Benchmark for BaZrGe3O9 (P-6c2)

Highest zone-center phonon (calculated without LO-TO splitting): calculated: r2SCAN meta-GGA 922 cm⁻¹ | experiment: 908 cm⁻¹ (powder, Raman)
Static dielectric constant: calculated: r2SCAN meta-GGA 10.4 | experiment: 9.45 (polycrystal, microwave resonance)